First-principles data

We ran r²SCAN on LaMnRuGe2 (I-4m2, tetragonal) and found that its largest atomic moment is 3.37 μB, its magnetisation is 0.35 T, its size of the spin polarisation at Fermi level is 36 % and its lead of parallel spins over the best other order is 36 meV per magnetic atom.

When Nd5Ga3 (I4/mcm, tetragonal) is calculated with r²SCAN (remark: 4f moments left out; the magnetic order is undecided), the largest atomic moment is 0.11 μB, the magnetisation is 0.06 T, the size of the spin polarisation at Fermi level is 6 % and the lead of parallel spins over the best other order is 4 meV per magnetic atom.

We ran r²SCAN+U on CaBiMg28Cr2O32 (C2/m, monoclinic) (remark: the magnetic order is undecided) and found that its largest atomic moment is 3.04 μB, its magnetisation is 0.16 T and its lead of parallel spins over the best other order is 0.0 meV per magnetic atom.

When ZrMn2 (R-3m) is calculated with r²SCAN, the largest atomic moment is 3.20 μB, the magnetisation is 0.51 T and the size of the spin polarisation at Fermi level is 25 %.

When Cd4MnIn2Te8 (I-4m2) is calculated with r²SCAN+rVV10, the largest atomic moment is 4.37 μB, the magnetisation is 0.00 T and the lead of parallel spins over the best other order is -10 meV per magnetic atom.

We ran r²SCAN on Ta24W7Fe (Fmmm, orthorhombic) (remark: the magnetic order is undecided) and found that its largest atomic moment is 1.56 μB, its magnetisation is 0.01 T, its size of the spin polarisation at Fermi level is 0.00 % and its lead of parallel spins over the best other order is 3 meV per magnetic atom.

When TiFePt2 (I4/mmm, tetragonal) is calculated with r²SCAN, the largest atomic moment is 3.04 μB, the magnetisation is 0.54 T, the size of the spin polarisation at Fermi level is 19 % and the lead of parallel spins over the best other order is 105 meV per magnetic atom.

We ran r²SCAN on Y3Co4 (Immm, orthorhombic) and found that its largest atomic moment is 1.55 μB, its magnetisation is 0.00 T, its size of the spin polarisation at Fermi level is 0.00 % and its lead of parallel spins over the best other order is -49 meV per magnetic atom.

We ran r²SCAN on NbNiB3 (Cmcm, orthorhombic) (remark: the magnetic order is undecided) and found that its largest atomic moment is 0.14 μB, its magnetisation is 0.05 T, its size of the spin polarisation at Fermi level is 50 % and its lead of parallel spins over the best other order is 3 meV per magnetic atom.

When Pb16Ti15MoO48 (Fmm2, orthorhombic) is calculated with r²SCAN, the largest atomic moment is 0.82 μB, the magnetisation is 0.00 T and the lead of parallel spins over the best other order is -4 meV per magnetic atom.

We ran r²SCAN on PdSi15C16 (I-42m) and found that its largest atomic moment is 0.38 μB, its magnetisation is 0.00 T and its lead of parallel spins over the best other order is -16 meV per magnetic atom.

We ran r²SCANh on VIn17Al18P36 (Pm, monoclinic) (remark: the magnetic order is undecided) and found that its largest atomic moment is 1.77 μB and its magnetisation is 0.01 T.

We ran r²SCAN on Fe8Ga (I4/mmm, tetragonal) and found that its largest atomic moment is 2.78 μB, its magnetisation is 2.26 T, its size of the spin polarisation at Fermi level is 40 % and its lead of parallel spins over the best other order is 218 meV per magnetic atom.

We ran r²SCAN on Ti3AuO (Pm-3m, cubic) and found that its largest atomic moment is 0.40 μB, its magnetisation is 0.32 T, its size of the spin polarisation at Fermi level is 56 % and its lead of parallel spins over the best other order is 16 meV per magnetic atom.

When MgV3O8 (P2_1/c, monoclinic) is calculated with r²SCAN+U (remark: the magnetic order is undecided), the largest atomic moment is 0.70 μB, the magnetisation is 0.08 T and the lead of parallel spins over the best other order is 0.0 meV per magnetic atom.

We ran r²SCAN+U+rVV10 on Li7W5O16 (P1, triclinic) and found that its largest atomic moment is 0.58 μB and its magnetisation is 0.00 T.

When KBa7W8O32 (P1, triclinic) is calculated with B3LYP, the largest atomic moment is 0.50 μB and the magnetisation is 0.01 T.

When Fe4(P4O13)(PO4)(P2O7) (P-1, triclinic) is calculated with r²SCAN+U (remark: the magnetic order is undecided), the largest atomic moment is 4.03 μB, the magnetisation is 0.13 T and the lead of parallel spins over the best other order is -14 meV per magnetic atom.

We ran r²SCAN on Co4RuGa (C2/m, monoclinic) and found that its largest atomic moment is 1.99 μB, its magnetisation is 1.42 T, its size of the spin polarisation at Fermi level is 62 % and its lead of parallel spins over the best other order is 49 meV per magnetic atom.

We ran r²SCAN+rVV10 on CaLa12Ni6 (Im-3, cubic) and found that its largest atomic moment is 0.20 μB, its magnetisation is 0.04 T and its size of the spin polarisation at Fermi level is 4 %.

We ran r²SCAN+rVV10 on Nb2Cr2C3 (R-3m) and found that its largest atomic moment is 1.94 μB, its magnetisation is 0.00 T, its size of the spin polarisation at Fermi level is 0.00 % and its lead of parallel spins over the best other order is -139 meV per magnetic atom.

We ran r²SCAN on HfZr2Fe9 (R-3m, rhombohedral) and found that its largest atomic moment is 2.60 μB, its magnetisation is 1.24 T, its size of the spin polarisation at Fermi level is 18 % and its lead of parallel spins over the best other order is 125 meV per magnetic atom.

When AgGa16Sn7O32 (Cm, monoclinic) is calculated with r²SCAN (remark: the magnetic order is undecided), the largest atomic moment is 0.15 μB and the magnetisation is 0.01 T.

In the lab, Cu2MnSn (Fm-3m) shows an ordered moment of 4.1 μB (Heusler, for Mn) and a net moment of 1.03 μB/atom. When Heusler Cu2MnSn is calculated with r²SCAN, the largest atomic moment is 3.99 μB, the magnetisation is 0.81 T, the size of the spin polarisation at Fermi level is 21 % and the lead of parallel spins over the best other order is 102 meV per magnetic atom.

When GdWGe (P4/nmm) is calculated with r²SCAN, the largest atomic moment is 7.22 μB, the magnetisation is 1.46 T, the size of the spin polarisation at Fermi level is 36 % and the lead of parallel spins over the best other order is 8 meV per magnetic atom.

When Fe7Ni5 (P4/mmm) is calculated with r²SCAN, the largest atomic moment is 2.95 μB, the magnetisation is 1.98 T, the size of the spin polarisation at Fermi level is 58 % and the lead of parallel spins over the best other order is 20 meV per magnetic atom.

When WSb3C8N8H20F24 (P1, triclinic) is calculated with r²SCAN+rVV10 (remark: the magnetic order is undecided), the largest atomic moment is 0.43 μB, the magnetisation is 0.02 T and the lead of parallel spins over the best other order is 0.0 meV per magnetic atom.

When MnPdSb6 (C2/m, monoclinic) is calculated with r²SCAN, the largest atomic moment is 3.55 μB, the magnetisation is 0.00 T, the size of the spin polarisation at Fermi level is 0.00 % and the lead of parallel spins over the best other order is -101 meV per magnetic atom.

We ran r²SCAN on Hf2Fe3Co (P6_3/mmc, hexagonal) and found that its largest atomic moment is 2.55 μB, its magnetisation is 0.98 T, its size of the spin polarisation at Fermi level is 14 % and its lead of parallel spins over the best other order is 120 meV per magnetic atom.

When Mg31TiO32 (Pm-3m, cubic) is calculated with r²SCAN0 (remark: the magnetic order is undecided), the largest atomic moment is 1.34 μB and the magnetisation is 0.04 T.

When Zr6Ga2C (P2_1/c, monoclinic) is calculated with r²SCAN (remark: the magnetic order is undecided), the largest atomic moment is 0.08 μB, the magnetisation is 0.07 T and the size of the spin polarisation at Fermi level is 16 %.

When Sr6NbO8 (Fm-3m, cubic) is calculated with HSE06, the largest atomic moment is 0.45 μB, the magnetisation is 0.00 T and the lead of parallel spins over the best other order is -4 meV per magnetic atom.